Calculated properties

DFT (PBEsol) predicts that Br16 Cl2 Cs6 Ti3 Tl3 (No. 107) (pair in the far arrangement) has a calculated widest gap near the Fermi level of 1.732 eV and a calculated gap between filled and empty levels of 0.000 eV.
hybrid DFT (HSE06) gives Al3 As7 Ga4 (No. 44) a calculated widest gap near the Fermi level of 1.806 eV and a calculated gap between filled and empty levels of 1.806 eV.
As measured, undoped CsAu (Pm-3m) has an optical gap of 2.6 eV (optical absorption). hybrid DFT (HSE06) predicts that copper substituting for gold in CsCl-type CsAu (1/16 substitution) has a calculated widest gap near the Fermi level of 0.954 eV and a calculated gap between filled and empty levels of 0.954 eV.
PBE0 predicts that Al2 Ga2 N3 P1 (No. 35) has a calculated widest gap near the Fermi level of 1.501 eV and a calculated gap between filled and empty levels of 1.501 eV.
DFT (LDA) gives tellurium substituting for phosphorus in Al3 As4 In2 P1 (No. 1) (1/4 substitution) a calculated widest gap near the Fermi level of 0.759 eV and a calculated gap between filled and empty levels of 0.000 eV.
In the lab, undoped KCuHfS3 (Cmcm) shows a band gap of 1.7 eV (powder, diffuse reflectance). EV93 predicts that Ti substituting for Hf in KCuHfS3 (Cmcm) (1 in 6) has a calculated widest gap near the Fermi level of 0.459 eV and a calculated gap between filled and empty levels of 0.459 eV.
hybrid DFT (HSE06) predicts that a freestanding sheet of Bi1 F1 Se2 Sr1 (remark: doubtful: the cell's symmetry or starting geometry may have kept it from a lower structure) has a calculated widest gap near the Fermi level of 1.266 eV and a calculated gap between filled and empty levels of 1.266 eV.
hybrid DFT (HSE06) gives a neutral Cd interstitial in Mg2CdZn3O6 (Pm) (24-atom cell) a calculated widest gap near the Fermi level of 1.239 eV and a calculated gap between filled and empty levels of 1.208 eV.
HSE06+D3(BJ) predicts that iron substituting for technetium in alpha-TcCl₃ (1/6 substitution) (remark: doubtful: the cells may be in different spin or electronic states, so their differences needn't come from the stated change) has a calculated widest gap near the Fermi level of 0.874 eV, a calculated gap between filled and empty levels of 0.874 eV and a largest spin moment on one atom of 3.717 μB.
mBEEF predicts that aluminum substituting for silver in Ag2 O3 (No. 43) (1/12 substitution) has a calculated widest gap near the Fermi level of 0.576 eV and a calculated gap between filled and empty levels of 0.576 eV.
DD-RSH-CAM gives a neutral helium interstitial defect in double perovskite Ca₂FeSbO₆ (40-atom supercell) (remark: not the ground state) a calculated widest gap near the Fermi level of 5.528 eV, a calculated gap between filled and empty levels of 5.528 eV, a net spin moment of the cell of 20 μB and a largest spin moment on one atom of 4.396 μB.
hybrid DFT (HSE06) predicts that the neutral bromine vacancy in a sheet of Br6 Cu2 Sn1 (36-atom supercell) has a calculated widest gap near the Fermi level of 2.351 eV, a calculated gap between filled and empty levels of 0.832 eV, a net spin moment of the cell of 1 μB and a largest spin moment on one atom of 0.231 μB.